| compound | symmetry | case | functional | remark | result | experimental value |
|---|---|---|---|---|---|---|
| TiS | P-62m | - | GFN1-xTB (tight binding) | doubtful: it relaxed to a cell whose proportions differ from the given one's by over 8% | cell volume per atom 18.6 Å³ per atom | TiS (R-3m): volume = 14.86 Å³/atom (diffraction) |
| 3R-WSe2 | - | +1% (0001) biaxial strain | rev-vdW-DF2 | - | total energy per atom referenced to zero strain 2.426 meV atom⁻¹; mean in-plane stress (negative in compression) 2.152 GPa | - |
| layered perovskite Sr2TiO4 | - | - | DFT-PBEsol | - | maximum zone-centre vibrational frequency of the computational cell 814.0 cm^-1 | - |
| Mg6AlGa | P4/mmm, #123 | - | HSE12 | - | density of states within about 0.2 eV of the Fermi energy 0.326 states/eV per atom | - |
| SrZnO2 | R-3m, #166 | -1.2% (0001) biaxial strain | DFT-HSE06 | - | cell volume per atom 18.7 Å³ per atom | unstrained SrZnO2 (Pnma): volume = 13.90 Å³/atom (diffraction) |
| HfGe | Fm-3m, #225 | - | PET-OMAD-S (machine-learned potential) | - | shear modulus (VRH average) 60.73 GPa; Hill Young's modulus EH 156.2 GPa; single-crystal elastic constant C11 306.1 GPa; single-crystal elastic constant C12 29.07 GPa; single-crystal elastic constant C44 32.35 GPa; maximum zone-centre vibrational frequency of the computational cell 230.9 cm^-1 | - |
| CaCrF6 | R-3m, #166 | - | DFT-r2SCAN | - | formation energy per atom -3.26 eV/atom | - |
| Sc3AlN4 | Cmmm, #65 | -1% (001) biaxial strain | DFT-r2SCAN | - | maximum first-shell bond length around scandium 2.253 Å; strain component in the direction normal to (001) 0.481 % | - |
| MgCd3SeTe3 | R3m, #160 | under +1.2% shear between [11-20] and [0001] | DFT-HSE06 | - | lowest optical phonon frequency at Γ (imaginary shown as negative) 25.54 cm^-1 | - |
| MgCuPdZn | F-43m, #216 | - | r2SCAN-L | - | calculated band-gap energy 0.00 eV | - |
| ringwoodite (Mg2SiO4) | - | [111] axis strained uniaxially by +3% | DFT-r2SCAN | - | lowest optical phonon frequency at Γ (imaginary shown as negative) 204.7 cm^-1; directionally averaged lattice thermal conductivity κL at 300 K 27.66 W m⁻¹ K⁻¹; basal-plane (⊥ c) lattice thermal conductivity at T = 300 K 28.13 W m⁻¹ K⁻¹; lattice thermal conductivity parallel to c (300 K) 26.73 W m⁻¹ K⁻¹; orientation-averaged phonon thermal conductivity at 300 K for isotopically pure material 28.45 W m⁻¹ K⁻¹ | unstrained Mg2SiO4 (forsterite, Pnma): thermal conductivity = 5.03 W/(m K) (293 K), thermal conductivity = 5.15 W/(m K) (295 K), thermal conductivity = 5.06 W/(m K) (293 K) |
| NaAsCO | R-3, #148 | - | DFT-r2SCAN | without LO-TO splitting | highest optical phonon frequency at Γ 895 cm^-1 | - |
| Ca2OS | R-3m, #166 | - | DFT-HSE06 | - | ρ_calc 2.929 g cm⁻³; nearest-neighbor distance averaged over all atoms 2.575 Å; lattice constant a 3.697 Å; c 18.42 Å; avg. NN distance at the Ca site (6 neighbors) 2.634 Å | - |
| Tl2BaPtO4 | I-4m2, #119 | - | HSE03 | - | lowest optical phonon frequency at Γ (imaginary shown as negative) -114.7 cm^-1 | - |
| PbSi7C8 | F-43m, #216 | - | DFT-PBEsol | - | static dielectric constant κ 11.7 | - |
| InGa3As4 | Pm, #6 | - | DFT-r2SCAN | - | lattice constant a 6.716 Å; b lattice parameter 4.066 Å; c 7.068 Å; ρ_calc 5.365 g cm⁻³; nearest-neighbor distance averaged over all atoms 2.472 Å; ∠(a, c) of the conventional cell 90.00 degrees | - |